Simulation summary

CoPt4 (R-3m), 120° spin spiral by DFT (PBEsol) -> largest spin moment on one atom 1.704 μB, density of states within about 0.4 eV of the Fermi level 1.544 states/eV per atom
In4AsSb3 (Amm2) by DFT (r2SCAN) -> energy relative to the Pmm2 order 6.236 meV/atom
MoWO6 (P4mm), -1.6% uniaxial strain along [110] by DFT (PBEsol) -> volume 13.8 Å³/atom
C4H10O (P1), at 1.5 GPa by vdW-DF3-opt1 -> volume 6.6 Å³/atom [measured: C4H10O (P1) at ambient pressure: volume = 7.99 Å³/atom (110 K, diffraction)]
AgBC4N4 (P-43m), (001) plane strained biaxially by -0.8% by DFT (r2SCAN) -> volume 18.9 Å³/atom
Ba3Sr2CaPd3Ag3 (C2), (100) plane strained biaxially by +2% by rev-vdW-DF2 -> calculated band gap 0.00 eV
MgZnS2 (P3m1) by DFT-LDA -> hole mass (harmonic mean over directions) 0.494 m_e
beta-quartz SiO2 by DFT-LDA -> calculated smallest direct gap 5.599 eV [measured: SiO2 (P42/mnm): optical gap = 8.75 eV (single crystal, 290 K, optical absorption threshold)]
Ga2As2Se3Te3 (P2/m) by rVV10 -> elastic Debye temperature 189.7 K
LiAg2TaSe4 (I-4), -4.5% uniaxial strain along [100], other dimensions held by SG4 (remark: doubtful) -> electron effective mass 0.75 m_e
CsIO3 (R3m) by DFT (r2SCAN) (remark: doubtful: two programs disagree under PBEsol) -> mean distance to the nearest neighbour 2.094 Å, shortest distance from O to its first shell of neighbours 1.813 Å, longest distance from O to its first shell of neighbours 1.813 Å
AuBiO2 (P6_3/mmc) by DFT (r2SCAN) -> volume 18.5 Å³/atom